When Sc<sub>3</sub>SiSe<sub>2</sub> (space group Immm) is calculated with r²SCAN, the G is 57 GPa and the Young's modulus E is 140 GPa.
We ran r²SCAN on Y6In2N (space group Fm-3m) and found that its ρ is 5.62 g cm⁻³, its signed distance to the hull of all other phases (positive above) is 62 meV atom⁻¹, its cohesive energy is 4.57 eV atom⁻¹ and its density of states at the Fermi level is 0.81 per eV per atom.
When a (211) slab of SrB<sub>6</sub> (space group Pm-3m) is calculated with r²SCAN, the surface energy per unit area is 2.4 J/m2.
When a (101) slab of Sc<sub>6</sub>Ni<sub>2</sub>Ge (space group Immm) (nonmagnetic calculation) is calculated with r²SCAN, the surface energy per unit area is 1.4 J/m2.
When NbFeAl (space group Amm2) is calculated with r²SCAN (remark: 31% if the elements aren't told apart), the percentage of total facet area from the dominant form in the equilibrium morphology is 22 %.
We ran HSE06 on zircon-type LuPO<sub>4</sub> (space group I4<sub>1</sub>/amd) and found that its formation enthalpy is -3.1 eV atom⁻¹. In experiments on LuPO4 (I41/amd), the formation enthalpy is -1956 kJ/mol, or -3.378 eV/atom (powder, 298.15 K, oxide-melt solution calorimetry).
When Mn<sub>21</sub>O<sub>40</sub> (space group P1) is calculated with r2SCAN+U, the formation enthalpy is -1.8 eV atom⁻¹.
When BaSrInNbO<sub>6</sub> (space group F-43m) is calculated with HSE06, the formation enthalpy is -2.7 eV atom⁻¹.
When a (010) slab of InSn<sub>2</sub>Bi (space group Pmmn) is calculated with RPBE, the workfunction is 3.9 eV.
We ran r2SCAN+rVV10 on AgIn<sub>3</sub>As<sub>2</sub>Se<sub>2</sub> (space group P-4m2) and found that its bulk modulus B is 56 GPa.
We ran RPBE on a (20-1) slab of Zr<sub>2</sub>CoSi<sub>2</sub> (space group C2/m) and found that its H adsorption energy (RPBE) is -0.495 eV.
We ran G0W0 from r2SCAN (with r2SCAN's spin-orbit coupling added) on SrAl<sub>4</sub>O<sub>7</sub> (space group C2/c) and found that its computed E<sub>g</sub>^dir (G0W0+SOC) is 6.96 eV and its computed energy difference between the lowest direct and fundamental quasiparticle gaps (G₀W₀ including spin–orbit coupling) is 0.00 eV.
When Sn4GeTe4Se (space group R3m) is calculated with r²SCAN, the formation enthalpy is -0.2 eV atom⁻¹.
We ran r2SCAN+rVV10 on Al<sub>8</sub>As<sub>7</sub>N (space group F-43m) and found that its ρ is 3.77 g cm⁻³, its signed distance to the hull of all other phases (positive above) is 163 meV atom⁻¹ and its cohesive energy is 4.09 eV atom⁻¹.
We ran G0W0 from r2SCAN (with r2SCAN's spin-orbit coupling added) on TiSnO<sub>4</sub> (space group P-42<sub>1</sub>m) and found that its computed energy difference between the lowest direct and fundamental quasiparticle gaps (G₀W₀ including spin–orbit coupling) is 0.00 eV.
We ran HSE06 on SnTe<sub>3</sub>O<sub>8</sub> (space group Ia-3) and found that its computed energy gap is 4.7 eV.